DFT results

formula, symmetry, case, functional, remark, result, measured
Ag2Cu5, I4/mmm, I4/mmm before relaxation, r2SCAN+D4, -, density of states N(E) averaged over approximately E_F ± 0.2 eV 0.281 states/eV per atom, -
Sr2PtAl, R3m, biaxially strained by -1.2% in the (0001) plane, LDA, -, density of states N(E) averaged over approximately E_F ± 0.2 eV 0.774 states/eV per atom; Fermi-surface average of v_F 4.226 10⁵ m/s, -
Pt6Se, R-3m, -, r²SCAN, -, density of states N(E) averaged over approximately E_F ± 0.2 eV 0.617 states/eV per atom, -
NaCl-type NpS, -, -, HSE, "doubtful: the cells may be in different spin or electronic states, so their differences needn't come from the stated change", density of states N(E) averaged over approximately E_F ± 0.2 eV 0.937 states/eV per atom; spin polarisation of the electronic states near the Fermi level 51.32 %; maximum spin magnetic moment on a single atom 3.490 Bohr magnetons, ordered moment = 0.7 μB (for Np)
ordered SnSi0.5Ge2.5C, Cm, biaxially strained by +1% in the (001) plane, LDA, -, density of states N(E) averaged over approximately E_F ± 0.2 eV 0.075 states/eV per atom, -
CrFeCo4Al2, R-3m, -, r2SCAN+rVV10, -, density of states N(E) averaged over approximately E_F ± 0.2 eV 0.483 states/eV per atom; spin polarisation of the electronic states near the Fermi level 52.77 %; maximum spin magnetic moment on a single atom 2.923 Bohr magnetons, -
Hf8Cr, I4/mmm, at the lattice parameters of Nb8Cr, r2SCAN+rVV10, -, density of states N(E) averaged over approximately E_F ± 0.2 eV 1.273 states/eV per atom, -
Mo3Ru3Ga2, R3m, -, optB88-vdW, -, density of states N(E) averaged over approximately E_F ± 0.2 eV 0.486 states/eV per atom, -
ordered In0.5Ga1.5AsBi, Pmm2, at the lattice parameters of InGa3As2Sb2, N12, -, density of states N(E) averaged over approximately E_F ± 0.2 eV 0.048 states/eV per atom, -
MoCo5, Cmmm, at the lattice parameters of FeCo5, r²SCAN, -, density of states N(E) averaged over approximately E_F ± 0.2 eV 0.899 states/eV per atom; spin polarisation of the electronic states near the Fermi level -34.52 %; arithmetic mean of the Voigt and Reuss shear moduli 119.3 GPa; E_VRH 309.0 GPa; maximum spin magnetic moment on a single atom 1.702 Bohr magnetons; Poisson's ratio from the Hill-averaged bulk and shear moduli 0.295, -
TiMnRh2, P4/mmm, -, r2SCAN+SOC, not the ground state, density of states N(E) averaged over approximately E_F ± 0.2 eV 0.404 states/eV per atom; maximum spin magnetic moment on a single atom 3.912 Bohr magnetons; magnitude of the largest atomic orbital magnetic moment 0.019 Bohr magnetons, -
AlMnPd6, P4/mmm, -, OFR2, -, density of states N(E) averaged over approximately E_F ± 0.2 eV 0.852 states/eV per atom; spin polarisation of the electronic states near the Fermi level -1.21 %; maximum spin magnetic moment on a single atom 3.885 Bohr magnetons, -